Simulation summary

TiSTe (P3m1, trigonal) was studied in GGA-PBEsol, where its density of states within about 0.2 eV of the Fermi energy equals 0.527 states/eV per atom. CuP2 (P2_1/c, monoclinic) was studied in GGA-PBEsol, where its ΔHf equals -0.16 eV per atom. As measured, it has a formation enthalpy of -121 kJ/mol (298.15 K). RbK2Ag3Sb2 (R-3m, rhombohedral) was studied in GGA-PBEsol (remark: without LO-TO splitting), where its highest phonon wavenumber at q = 0 (without LO–TO splitting) equals 206 cm^-1. Within rev-vdW-DF2, ordered V3Mo0.5W1.5 (Amm2, orthorhombic) (lattice fixed to that of Nb6MoW3) is found to have a density of states within about 0.2 eV of the Fermi energy of 1.307 states/eV per atom. Within r2SCAN+D3(BJ), SiO2 (I-42d, tetragonal) (under uniaxial strain of +3% in the [110] direction, other dimensions fixed) is found to have a lowest Γ-point phonon frequency excluding acoustic modes (imaginary reported as negative) of 135.7 cm^-1, an average high-frequency dielectric constant of 2.151 and an orientationally averaged refractive index in the long-wavelength limit of 1.467. When unstrained SiO2 (amorphous) is measured, the refractive index is 1.46 (glass). When unstrained SiO2 (phase not stated) is measured, the electronic permittivity is 2.3 (square of refractive index). Within r2SCAN meta-GGA, FeCo3Pt2 (P2/m, monoclinic) is found to have a magnetic moment of 1.61 μB/atom. MgSc2Au (Fm-3m, cubic) was studied in PET-OMAD-S (machine-learned potential), where its longitudinal wave velocity of the polycrystalline aggregate equals 4.416 km/s, its transverse sound velocity vt of the polycrystalline aggregate equals 2.342 km/s and its Debye temperature (elastic) equals 288.0 K. ZnCd2HgSe4 (Pmm2) was studied in PET-OMAD-S+D3(BJ) (machine-learned potential), where its ΔHf equals -0.41 eV per atom. MoCu3 (Fm-3m, cubic) was studied in SevenNet-0 (machine-learned potential) (remark: without LO-TO splitting), where its highest phonon wavenumber at q = 0 (without LO–TO splitting) equals 207 cm^-1. rock-salt InTe (shear strain of +3% between the [001] and [110] directions) was studied in MS1, where its density of states within about 0.2 eV of the Fermi energy equals 0.456 states/eV per atom, its average band velocity magnitude at EF equals 10.19 10⁵ m/s, its strain energy Es equals 1.639 meV per atom and its shear component of the stress tensor equals 0.519 GPa. Ta2TiFe3Co3Si3 (Imm2, orthorhombic) was studied in TM, where its magnetic moment equals 0.42 μB/atom. Within r2SCAN meta-GGA, TiAlCo2 (P4/mmm) is found to have a density of states within about 0.4 eV of the Fermi energy of 0.319 states/eV per atom, a DOS spin polarization near EF of 84.50 %, a maximum zone-centre phonon frequency ω_max of the modelled cell of 364.8 cm^-1 and a maximum local spin moment of 0.884 μ_B. In the lab, TiAlCo2 (Fm-3m) shows an ordered moment of 0.35 μB (for Co). Within DFT-LDA, BaIn2Ga2 (I4/mmm, tetragonal) (at 2 GPa) is found to have a density of states within about 0.2 eV of the Fermi energy of 0.212 states/eV per atom. Within optB88-vdW, CsVN2 (Fd-3m, cubic) (remark: without LO-TO splitting) is found to have a highest phonon wavenumber at q = 0 (without LO–TO splitting) of 1015 cm^-1. Within MS0, Ag2PbI4 (C2/m, monoclinic) is found to have a conduction-band effective mass of 0.41 m0. Sc3Ni2Zn (P4/mmm, tetragonal) (+2.4% biaxial strain parallel to (100), zero out-of-plane strain) was studied in GGA-PBEsol, where its lowest Γ-point phonon frequency excluding acoustic modes (imaginary reported as negative) equals 87.73 cm^-1. Within r2SCAN-L, TiRhAg2 (I4/mmm, tetragonal) (at 4.5 GPa) is found to have a calculated band gap Eg of 0.00 eV. K2ZnSiS4 (I-4, tetragonal) was studied in r2SCAN meta-GGA, where its lowest Γ-point phonon frequency excluding acoustic modes (imaginary reported as negative) equals 68.43 cm^-1, its average high-frequency dielectric constant equals 4.075, its orientationally averaged refractive index in the long-wavelength limit equals 2.019 and its optical birefringence (extraordinary minus ordinary) equals -0.075. Within HSE06+D3(BJ), AlPSiSe (P3m1, trigonal) (lattice fixed to that of AlAsSiSe) is found to have a calculated smallest direct gap of 1.996 eV. Within GGA-PBEsol, Y4GeO8 (C2/m) is found to have a ΔHf of -3.11 eV per atom. Within LDA (VWN), ScIrRhGa (F-43m) is found to have a calculated band gap Eg of 0.00 eV. Within DD-r2SCANH, NiSnF6 (R-3, rhombohedral) (-3% [0001] uniaxial strain) is found to have a magnetic moment of 0.25 μB/atom. Within r2SCAN meta-GGA, V2In (I4/mmm, tetragonal) (under uniaxial strain of +3% in the [001] direction, other dimensions fixed) (remark: doubtful: two programs disagree under PBEsol) is found to have a ρλ product along [001] of 53.33 10⁻¹⁶ Ω m². PdPtNi2GeSi (P4mm) was studied in optB88-vdW, where its density of states within about 0.4 eV of the Fermi energy equals 0.219 states/eV per atom. Within GGA-PBEsol, SrCdH2O2F2 (Pm, monoclinic) is found to have a Debye temperature (elastic) of 315.1 K. Within GGA-PBEsol, Mg7Ga (Fm-3m, cubic) is found to have a lowest Γ-point phonon frequency excluding acoustic modes (imaginary reported as negative) of 85.31 cm^-1, an electron-phonon coupling strength λ of 0.411 and an electronic mean free path at T = 300 K of 13.32 nm. Within PBEsol+D3(BJ), SrSn3O4 (P-62c) is found to have a directional harmonic mean hole mass ⟨1/mh*⟩⁻¹ of 0.813 m0. chalcopyrite ZnSiN2 was studied in r2SCAN meta-GGA, where its volume equals 10.2 A^3/atom. In4AlP3N2 (Cm, monoclinic) was studied in PET-MAD-S 1.6 (machine-learned potential), where its volume equals 20.0 A^3/atom. AlB5P5As (Pm, monoclinic) was studied in PET-OMat-S (machine-learned potential), where its volume equals 13.4 A^3/atom. ordered Cd0.4Zn0.6S0.6Te0.4 (R3m, rhombohedral) was studied in r2SCAN0, where its calculated band gap Eg equals 1.51 eV. Within GGA-PBEsol, Cs2KLa3Te6 (C2/m, monoclinic) (lattice fixed to that of Cs2KAc3Te6) (remark: without LO-TO splitting) is found to have a highest phonon wavenumber at q = 0 (without LO–TO splitting) of 131 cm^-1.